Calculations on PtTe [P42/mmc] with SCAN yield a mean atomic volume of 25.7 Å3/atom. Experimentally, PtTe (P63/mmc) has a volume of 19.93 Å³/atom (diffraction). With GGA-PBE, we obtain for monoclinic rubidium molybdate a mean atomic volume of 21.4 Å3/atom. Experimentally, it has a volume of 20.24 Å³/atom (diffraction). With SevenNet-0 (machine-learned potential), we obtain for GeMg2O6Si [Cc, No. 9] a mean atomic volume of 11.8 Å3/atom. With GGA-PBEsol, we obtain for lanthanum silver copper antimonide (La2AgCuSb4) [P-4m2, No. 115] a mean atomic volume of 25.6 Å3/atom. With PET-OMat-S (machine-learned potential), we obtain for Cl3HRb4 [P4/mmm, No. 123] a mean atomic volume of 36.0 Å3/atom. Calculations on Hf2S3Se [P-3m1, No. 164] with PBE+D3(BJ) yield a mean atomic volume of 22.2 Å3/atom. With GGA-PBEsol, we obtain for Ti2W2Cu intermetallic [Cm, No. 8] (+2% strain applied along the [010] axis) a mean atomic volume of 15.1 Å3/atom. Calculations on lutetium aluminum niobium oxide (Lu4AlNbO10) [Cc, No. 9] (+1.5% equibiaxial strain in (001)) with MACE-MPA-0 (machine-learned potential) yield a mean atomic volume of 14.5 Å3/atom. With PET-OMat-S (machine-learned potential), we obtain for rock-salt lead(II) telluride [Fm-3m, No. 225] a mean atomic volume of 35.5 Å3/atom. In experiments on it, the volume is 33.73 Å³/atom (diffraction). Calculations on hafnium dioxide [P4_2/nmc, No. 137] with GGA-PBE yield a mean atomic volume of 11.1 Å3/atom. In the lab, HfO2 (P21/c) shows a volume of 11.53 Å³/atom (diffraction). Calculations on mercury cobalt oxide (HgCoO2) [Pna2_1, No. 33] with PBE+U yield a mean atomic volume of 15.0 Å3/atom. Calculations on Ge3O8Sn [Cmmm, No. 65] (-3% strain applied along the [001] axis) with r²SCAN+D3(BJ) yield a mean atomic volume of 9.9 Å3/atom. With PBE+D3, we obtain for cesium rubidium hydride (CsRbH2) [R-3m, No. 166] a mean atomic volume of 29.9 Å3/atom. Calculations on yttrium scandium indium nitride (YSc4InN6) [C2/m, No. 12] (+1.6% equibiaxial strain in (001)) with r²SCAN yield a mean atomic volume of 12.5 Å3/atom. Calculations on fluorite-type strontium chloride [Fm-3m, No. 225] with CHGNet 0.3.0 (machine-learned potential) yield a mean atomic volume of 29.0 Å3/atom. In the lab, it shows a volume of 28.23 Å³/atom (diffraction). With PBE+D3(BJ), we obtain for molybdenum rhenium sulfide (Mo3ReS8) [P-6m2, No. 187] (at a pressure of 1.5 GPa) a mean atomic volume of 16.7 Å3/atom. With GGA-PBEsol, we obtain for InGa4As5 [I-4m2] a mean atomic volume of 23.8 Å3/atom. With PBE+D3(BJ), we obtain for 3R-niobium disulphide a mean atomic volume of 18.5 Å3/atom. Calculations on K2NbO6Sb [P4/mmm, No. 123] (-0.8% equibiaxial strain in (001)) with GGA-PBEsol yield a mean atomic volume of 12.5 Å3/atom. Calculations on cubic SrHfO3 [Pm-3m] (at 3 GPa) with SevenNet-0+D3(BJ) (machine-learned potential) yield a mean atomic volume of 13.8 Å3/atom. With r²SCAN, we obtain for Ca3SSi [P3m1, No. 156] a mean atomic volume of 28.5 Å3/atom. Calculations on GeO4Sn3 [C2/m, No. 12] with LDA yield a mean atomic volume of 16.0 Å3/atom. Calculations on InScNAs [P3m1] with r²SCAN yield a mean atomic volume of 20.5 Å3/atom. With PET-OMat-S (machine-learned potential), we obtain for Al8As7Sb [Pmm2, No. 25] a mean atomic volume of 24.3 Å3/atom. Calculations on pyrochlore cadmium pyroantimonate (-1% equibiaxial strain in (001)) with PET-OMat-S+D3(BJ) (machine-learned potential) yield a mean atomic volume of 12.6 Å3/atom. With GGA-PBE, we obtain for Ba2CoNiSe4 [P4mm] a mean atomic volume of 24.5 Å3/atom. With GGA-PBEsol, we obtain for lanthanum cadmium molybdenum oxide (La2CdMoO6) [R-3, No. 148] (-1% equibiaxial strain in (0001)) a mean atomic volume of 13.5 Å3/atom. With GGA-PBEsol, we obtain for LiCaHgAl intermetallic [F-43m, No. 216] a mean atomic volume of 19.5 Å3/atom. Calculations on CoNiAl4 intermetallic [P4/nmm, No. 129] with MACE-MPA-0 (machine-learned potential) yield a mean atomic volume of 15.0 Å3/atom. Calculations on Al2BeCSi [P3m1, No. 156] (at a pressure of 3 GPa) with LDA yield a mean atomic volume of 13.8 Å3/atom. Calculations on cobalt tungsten phosphide (CoWP) [Pnma, No. 62] (+3% equibiaxial strain in (001)) with CHGNet 0.3.0 (machine-learned potential) (remark: doubtful: it relaxed to a cell whose proportions differ from the given one's by over 8%) yield a mean atomic volume of 12.5 Å3/atom. Calculations on tantalum germanide (TaGe) [F-43m, No. 216] with LAK yield a mean atomic volume of 25.9 Å3/atom.